Calculated properties

When monoclinic O8PTaY2 (Cm) is calculated with PBE, the lattice parameter along the a axis is 14.69 angstrom, the b is 3.765 angstrom, the unit-cell parameter c is 5.149 angstrom, the density ρ is 6.050 g/cc, the mean NN distance is 1.883 angstrom and the conventional unit cell angle β is 93.61 deg. When cubic InMo3 (Fm-3m) is calculated with WC, the D(E) averaged from about 0.2 eV below to about 0.2 eV above E_F is 0.808 states/eV per atom and the mean Fermi speed is 3.820 10⁵ m/s. We ran PBEsol on orthorhombic AgAl (Cmmm) (at 2.5 GPa) and found that its volume per atom is 16.1 Å³/atom. Experimentally, AgAl (R-3m) at ambient pressure has a volume of 17.18 Å³/atom (diffraction). When monoclinic Ag2O3Te (C2/m) (-2% uniaxial strain along [100]) is calculated with PBEsol (remark: doubtful), the hole effective mass (harmonic mean over directions) is 1.089 m0. When tetragonal Fe3Mn (P4/mmm) is calculated with PBE, the net spin moment is 1.86 μ_B/atom. We ran PBEsol on tetragonal O4TiV (P-421m) and found that its lattice parameter along the a axis is 4.561 angstrom, its unit-cell parameter c is 5.771 angstrom, its density ρ is 4.503 g/cc, its mean NN distance is 1.898 angstrom, its smallest first-neighbour distance of oxygen is 1.873 angstrom and its longest O bond length in the first coordination shell is 1.985 angstrom. We ran PBE on Pt3Co5Si8 (Cm) and found that its volume per atom is 13.1 Å³/atom. When orthorhombic O4PbTi (Cmmm) is calculated with LDA, the volume per atom is 11.9 Å³/atom. We ran WC on trigonal Co7Pd2Sn3 (P3m1) (remark: doubtful: it includes the strain energy of another functional's geometry) and found that its ΔE_f is 0.06 eV atom⁻¹. We ran r2SCAN on an atomically thin sheet of As6SSe4Te4 and found that its ΔE_f is -0.04 eV atom⁻¹. We ran PBEsol on Si2GeO6 (C2) (+3.6% biaxial strain in the (001) plane) and found that its strain-induced change in total energy is 6.783 meV atom⁻¹ and its half-trace of the in-plane stress tensor (compression negative) is 2.418 GPa. When tetragonal BiCuInZr (P4/nmm) (-2% biaxial strain in the (001) plane) is calculated with PBE (remark: doubtful), the half-trace of the in-plane stress tensor (compression negative) is -3.333 GPa.